DFT results

Compound	Space group	Theory	Result	experiment
orthorhombic TiV₃C	Pnma	r²SCAN	colour parameter L* 78; CIELAB red-green coordinate a* 2; yellowness (b*) 1; C* value in CIELAB color space 3	-
tetragonal BaHfN₂	P4/nmm	GW (G0W0 from r²SCAN)	calculated minimum direct band gap 2.52 eV; Z(VBM) 0.76; Z_CBM 0.80; bandgap calculated with spin–orbit coupling (SOC) 2.43 eV; calculated minimum direct band gap with spin-orbit coupling 2.43 eV	smallest direct gap 2.18 eV (298 K, diffuse reflectance), band gap 2.17 eV (polycrystal, optical absorption edge)
monoclinic Rb₂SrZn₂O₄	C2/m	HSE	calculated bandgap energy 3.32 eV	-
monoclinic Ag₂HgSnTeS₃	Cm	r²SCAN with spin–orbit coupling	spin splitting ΔEVB 25 meV; conduction-band spin splitting 45 meV; linear spin-splitting coefficient of the conduction band 2.0 eV Å	-